Simulation summary

At the HISS level, silicon diselenide (SiSe2) [#72] shows a calculated smallest direct gap of 3.057 eV.
According to HSE, silver tungsten sulfide (Ag2WS4) [#121] has a calculated smallest direct gap of 2.458 eV.
At the B3PW91 level, Na4BaAs2 [R-3m] shows a calculated smallest direct gap of 1.512 eV.
According to GW (G₀W₀@HSE06), chalcopyrite magnesium silicon nitride (pressure: 10 GPa) has a calculated smallest direct gap of 5.460 eV. In the lab, MgSiN2 (Pna21) shows a smallest direct gap of 6.35 eV (film, optical transmittance).
At the revM11 level, SrBrI [#129] shows a calculated smallest direct gap of 9.279 eV. Experiment gives SrBrI (Pnma) an optical gap of 5.7 eV (78 K).
According to TASK, magnesium sulfide (MgS) [#136] has a calculated smallest direct gap of 6.018 eV.
According to PBE0-1/3, indium monosulfide (InS) [#58] (under biaxial strain of +1.6% in the (001) plane) (remark: doubtful: the result may owe much to the strain of another method's geometry) has a calculated smallest direct gap of 3.511 eV. As measured, unstrained InS (Pnnm) has a smallest direct gap of 2.45 eV (single crystal, 290 K, electroreflectance).
At the r²SCAN+D4 level, Zn2SSe [I-42d] shows a calculated smallest direct gap of 2.292 eV.
According to HISS, YScIn2N4 [P4mm] (+2% biaxial strain in the (001) plane) has a calculated smallest direct gap of 2.361 eV, an energy relative to the unstrained cell of 9.266 meV/atom and a mean in-plane stress, positive in tension of 5.637 GPa.
According to MS-PBEl, Cd2Hg2ZnS5 (cadmium mercury zinc sulfide) [#44] (remark: doubtful: the cell isn't fully relaxed) has a calculated smallest direct gap of 0.654 eV.
According to DD-PBE0, Ba2LaTaO6 (barium lanthanum tantalum oxide) [#148] has a calculated smallest direct gap of 5.823 eV.
According to HSE, ordered ZnTe0.5Se0.5 [#8] (under biaxial strain of +1.6% in the (001) plane) has a calculated smallest direct gap of 2.088 eV. In the lab, unstrained ZnTe0.5Se0.5 (alloy, F-43m) shows a band gap of 2.12 eV.